Simulation summary

crystal  space group  case  experiment  theory  remark  result
Lu2Si2O7  C2/m  temperature: 300  thermal conductivity 4.4 W/(m K) (295 K)  hybrid DFT (HSE06)  -  largest principal value of the lattice thermal conductivity tensor at 300 K (HSE06, phonon BTE) 11.82 W/mK; HSE06-BTE average κ_lat at 300 K with no isotope scattering 9.96 W/mK; τ_4ph⁻¹/τ_tot⁻¹ for heat-carrying phonons at T = 300 K (HSE06, Boltzmann equation) 9.0 %; mean free path above which phonons carry half of the heat at 300 K (Boltzmann transport, HSE06) 73.4 nm; BTE-calculated a-axis lattice thermal conductivity κ_L at T = 300 K at the HSE06 level 11.40 W/mK; κ_L along b at 300 K (BTE, HSE06) 7.78 W/mK
Lu2HgO4  C2/m  -  -  hybrid DFT (HSE06)  -  largest principal value of the lattice thermal conductivity tensor at 300 K (HSE06, phonon BTE) 3.99 W/mK
clinopyroxene NaScGe2O6  -  -  -  hybrid DFT (HSE06)  -  largest principal value of the lattice thermal conductivity tensor at 300 K (HSE06, phonon BTE) 4.22 W/mK
Ca2Sb2O7  Imma  -  -  hybrid DFT (HSE06)  -  largest principal value of the lattice thermal conductivity tensor at 300 K (HSE06, phonon BTE) 3.28 W/mK
Cu2SnSe2S  Cc  temperature: 300  -  hybrid DFT (HSE06)  -  largest principal value of the lattice thermal conductivity tensor at 300 K (HSE06, phonon BTE) 2.56 W/mK; HSE06-BTE average κ_lat at 300 K with no isotope scattering 2.44 W/mK; τ_4ph⁻¹/τ_tot⁻¹ for heat-carrying phonons at T = 300 K (HSE06, Boltzmann equation) 13.7 %; mean free path above which phonons carry half of the heat at 300 K (Boltzmann transport, HSE06) 115.7 nm; BTE-calculated a-axis lattice thermal conductivity κ_L at T = 300 K at the HSE06 level 2.42 W/mK; κ_L along b at 300 K (BTE, HSE06) 2.38 W/mK
Pb2MgO5  Cmcm  temperature: 300  -  hybrid DFT (HSE06)  -  largest principal value of the lattice thermal conductivity tensor at 300 K (HSE06, phonon BTE) 6.62 W/mK; HSE06-BTE average κ_lat at 300 K with no isotope scattering 5.73 W/mK; τ_4ph⁻¹/τ_tot⁻¹ for heat-carrying phonons at T = 300 K (HSE06, Boltzmann equation) 10.1 %; mean free path above which phonons carry half of the heat at 300 K (Boltzmann transport, HSE06) 66.7 nm; BTE-calculated a-axis lattice thermal conductivity κ_L at T = 300 K at the HSE06 level 6.03 W/mK; κ_L along b at 300 K (BTE, HSE06) 4.53 W/mK
CuAu-I ordered In0.5Ga0.5As  P-4m2  temperature: 300  In0.5Ga0.5As (alloy, F-43m): thermal conductivity 0.05 W/(cm K) (polycrystal, lattice part, minimum of the alloy series)  hybrid DFT (HSE06)  -  largest principal value of the lattice thermal conductivity tensor at 300 K (HSE06, phonon BTE) 23.39 W/mK; HSE06-BTE average κ_lat at 300 K with no isotope scattering 22.36 W/mK; τ_4ph⁻¹/τ_tot⁻¹ for heat-carrying phonons at T = 300 K (HSE06, Boltzmann equation) 10.8 %; mean free path above which phonons carry half of the heat at 300 K (Boltzmann transport, HSE06) 239.7 nm; BTE-calculated a-axis lattice thermal conductivity κ_L at T = 300 K at the HSE06 level 23.39 W/mK; κ_L along b at 300 K (BTE, HSE06) 23.39 W/mK
β-gallium oxide  -  -  -  hybrid DFT (HSE06)  -  largest principal value of the lattice thermal conductivity tensor at 300 K (HSE06, phonon BTE) 20.67 W/mK
Cu2SiTe2S  Cmc2_1  temperature: 300  -  hybrid DFT (HSE06)  -  largest principal value of the lattice thermal conductivity tensor at 300 K (HSE06, phonon BTE) 4.26 W/mK; HSE06-BTE average κ_lat at 300 K with no isotope scattering 3.66 W/mK; τ_4ph⁻¹/τ_tot⁻¹ for heat-carrying phonons at T = 300 K (HSE06, Boltzmann equation) 11.5 %; mean free path above which phonons carry half of the heat at 300 K (Boltzmann transport, HSE06) 150.0 nm; BTE-calculated a-axis lattice thermal conductivity κ_L at T = 300 K at the HSE06 level 3.12 W/mK; κ_L along b at 300 K (BTE, HSE06) 3.47 W/mK
ZnAlSbTe  R3m  -  -  hybrid DFT (HSE06)  -  largest principal value of the lattice thermal conductivity tensor at 300 K (HSE06, phonon BTE) 16.05 W/mK
yttrium calcium oxyborate  Cm  -  -  hybrid DFT (HSE06)  -  largest principal value of the lattice thermal conductivity tensor at 300 K (HSE06, phonon BTE) 2.13 W/mK
Tm2MoO6  C2/c  -  -  hybrid DFT (HSE06)  -  largest principal value of the lattice thermal conductivity tensor at 300 K (HSE06, phonon BTE) 3.02 W/mK
SrGe2O5  Pbam  -  -  hybrid DFT (HSE06)  -  largest principal value of the lattice thermal conductivity tensor at 300 K (HSE06, phonon BTE) 11.64 W/mK
PbNd3O6  R-3  temperature: 300  -  hybrid DFT (HSE06)  -  largest principal value of the lattice thermal conductivity tensor at 300 K (HSE06, phonon BTE) 4.22 W/mK; HSE06-BTE average κ_lat at 300 K with no isotope scattering 4.05 W/mK; τ_4ph⁻¹/τ_tot⁻¹ for heat-carrying phonons at T = 300 K (HSE06, Boltzmann equation) 8.1 %; mean free path above which phonons carry half of the heat at 300 K (Boltzmann transport, HSE06) 77.7 nm; BTE-calculated a-axis lattice thermal conductivity κ_L at T = 300 K at the HSE06 level 3.94 W/mK; κ_L along b at 300 K (BTE, HSE06) 3.94 W/mK
Cu2SiSe3  Cc  -  -  hybrid DFT (HSE06)  -  largest principal value of the lattice thermal conductivity tensor at 300 K (HSE06, phonon BTE) 2.30 W/mK
ScInN2  Pmc21  -  -  hybrid DFT (HSE06)  -  largest principal value of the lattice thermal conductivity tensor at 300 K (HSE06, phonon BTE) 59.27 W/mK
Mg6Se5S  P31m  temperature: 300  -  hybrid DFT (HSE06)  -  largest principal value of the lattice thermal conductivity tensor at 300 K (HSE06, phonon BTE) 14.47 W/mK; HSE06-BTE average κ_lat at 300 K with no isotope scattering 13.89 W/mK; four-phonon contribution to the total scattering rate of heat-carrying phonons at 300 K (HSE06) 12.2 %; mean free path above which phonons carry half of the heat at 300 K (Boltzmann transport, HSE06) 122.4 nm; BTE-calculated a-axis lattice thermal conductivity κ_L at T = 300 K at the HSE06 level 12.52 W/mK; κ_L along b at 300 K (BTE, HSE06) 12.52 W/mK
defect chalcopyrite Hg2SnSe4  -  temperature: 300  -  hybrid DFT (HSE06)  -  largest principal value of the lattice thermal conductivity tensor at 300 K (HSE06, phonon BTE) 1.35 W/mK; HSE06-BTE average κ_lat at 300 K with no isotope scattering 1.30 W/mK; τ_4ph⁻¹/τ_tot⁻¹ for heat-carrying phonons at T = 300 K (HSE06, Boltzmann equation) 16.8 %; mean free path above which phonons carry half of the heat at 300 K (Boltzmann transport, HSE06) 88.7 nm; BTE-calculated a-axis lattice thermal conductivity κ_L at T = 300 K at the HSE06 level 1.35 W/mK; κ_L along b at 300 K (BTE, HSE06) 1.35 W/mK
CuHgMn2O6  C2/m  temperature: 300  -  hybrid DFT (HSE06)  without scattering by spins  largest principal value of the lattice thermal conductivity tensor at 300 K (HSE06, phonon BTE) 47.98 W/mK; HSE06-BTE average κ_lat at 300 K with no isotope scattering 27.10 W/mK; BTE-calculated a-axis lattice thermal conductivity κ_L at T = 300 K at the HSE06 level 17.60 W/mK; κ_L along b at 300 K (BTE, HSE06) 47.98 W/mK; lattice thermal conductivity along the c axis at 300 K (BTE, HSE06) 9.32 W/mK
LaBi2O4Cl  P4/mmm  temperature: 300  -  hybrid DFT (HSE06)  -  largest principal value of the lattice thermal conductivity tensor at 300 K (HSE06, phonon BTE) 5.10 W/mK; HSE06-BTE average κ_lat at 300 K with no isotope scattering 3.65 W/mK; τ_4ph⁻¹/τ_tot⁻¹ for heat-carrying phonons at T = 300 K (HSE06, Boltzmann equation) 19.1 %; mean free path above which phonons carry half of the heat at 300 K (Boltzmann transport, HSE06) 9.8 nm; BTE-calculated a-axis lattice thermal conductivity κ_L at T = 300 K at the HSE06 level 5.10 W/mK; κ_L along b at 300 K (BTE, HSE06) 5.10 W/mK
cubic antiperovskite lithium oxybromide  -  temperature: 300  -  hybrid DFT (HSE06)  -  largest principal value of the lattice thermal conductivity tensor at 300 K (HSE06, phonon BTE) 5.17 W/mK; HSE06-BTE average κ_lat at 300 K with no isotope scattering 5.28 W/mK; τ_4ph⁻¹/τ_tot⁻¹ for heat-carrying phonons at T = 300 K (HSE06, Boltzmann equation) 15.4 %; mean free path above which phonons carry half of the heat at 300 K (Boltzmann transport, HSE06) 22.0 nm; BTE-calculated a-axis lattice thermal conductivity κ_L at T = 300 K at the HSE06 level 5.17 W/mK; κ_L along b at 300 K (BTE, HSE06) 5.17 W/mK
iron trialuminide  P4_2/mnm  -  -  hybrid DFT (HSE06)  -  largest principal value of the lattice thermal conductivity tensor at 300 K (HSE06, phonon BTE) 11.05 W/mK
PbBAsO5  P31  temperature: 300  -  hybrid DFT (HSE06)  -  largest principal value of the lattice thermal conductivity tensor at 300 K (HSE06, phonon BTE) 2.22 W/mK; HSE06-BTE average κ_lat at 300 K with no isotope scattering 1.17 W/mK; τ_4ph⁻¹/τ_tot⁻¹ for heat-carrying phonons at T = 300 K (HSE06, Boltzmann equation) 18.4 %; mean free path above which phonons carry half of the heat at 300 K (Boltzmann transport, HSE06) 1.9 nm; BTE-calculated a-axis lattice thermal conductivity κ_L at T = 300 K at the HSE06 level 0.61 W/mK; κ_L along b at 300 K (BTE, HSE06) 0.61 W/mK
Rb2NaGaF6  Fm-3m  -  -  hybrid DFT (HSE06)  -  largest principal value of the lattice thermal conductivity tensor at 300 K (HSE06, phonon BTE) 2.02 W/mK; HSE06 isotope effect P = κ_pure/κ_nat − 1 on the lattice thermal conductivity at 300 K 0.2 %
Ca3Al2P4  C2/c  -  -  hybrid DFT (HSE06)  -  largest principal value of the lattice thermal conductivity tensor at 300 K (HSE06, phonon BTE) 2.90 W/mK
Ag2MgGeO4  I-4  -  -  hybrid DFT (HSE06)  -  largest principal value of the lattice thermal conductivity tensor at 300 K (HSE06, phonon BTE) 1.09 W/mK; HSE06 isotope effect P = κ_pure/κ_nat − 1 on the lattice thermal conductivity at 300 K 0.3 %
Zn3InGaO6  R3m  -  -  hybrid DFT (HSE06)  -  largest principal value of the lattice thermal conductivity tensor at 300 K (HSE06, phonon BTE) 28.77 W/mK
HgBeTe2  I-42d  temperature: 300  -  hybrid DFT (HSE06)  -  largest principal value of the lattice thermal conductivity tensor at 300 K (HSE06, phonon BTE) 2.39 W/mK; HSE06-BTE average κ_lat at 300 K with no isotope scattering 2.33 W/mK; τ_4ph⁻¹/τ_tot⁻¹ for heat-carrying phonons at T = 300 K (HSE06, Boltzmann equation) 20.0 %; mean free path above which phonons carry half of the heat at 300 K (Boltzmann transport, HSE06) 164.3 nm; BTE-calculated a-axis lattice thermal conductivity κ_L at T = 300 K at the HSE06 level 2.39 W/mK; κ_L along b at 300 K (BTE, HSE06) 2.39 W/mK
Zn2Te3O8  C2/c  -  -  hybrid DFT (HSE06)  -  largest principal value of the lattice thermal conductivity tensor at 300 K (HSE06, phonon BTE) 2.03 W/mK
strontium lutetium oxide  Cmcm  temperature: 300  -  hybrid DFT (HSE06)  -  largest principal value of the lattice thermal conductivity tensor at 300 K (HSE06, phonon BTE) 11.83 W/mK; HSE06-BTE average κ_lat at 300 K with no isotope scattering 8.43 W/mK; τ_4ph⁻¹/τ_tot⁻¹ for heat-carrying phonons at T = 300 K (HSE06, Boltzmann equation) 7.6 %; mean free path above which phonons carry half of the heat at 300 K (Boltzmann transport, HSE06) 25.6 nm; BTE-calculated a-axis lattice thermal conductivity κ_L at T = 300 K at the HSE06 level 11.83 W/mK; κ_L along b at 300 K (BTE, HSE06) 7.50 W/mK
wurtz-stannite Li2CdGeO4  -  -  -  hybrid DFT (HSE06)  -  largest principal value of the lattice thermal conductivity tensor at 300 K (HSE06, phonon BTE) 8.91 W/mK; HSE06 isotope effect P = κ_pure/κ_nat − 1 on the lattice thermal conductivity at 300 K 2.36 %
calcium scandate  Pmmn  -  -  hybrid DFT (HSE06)  -  largest principal value of the lattice thermal conductivity tensor at 300 K (HSE06, phonon BTE) 7.42 W/mK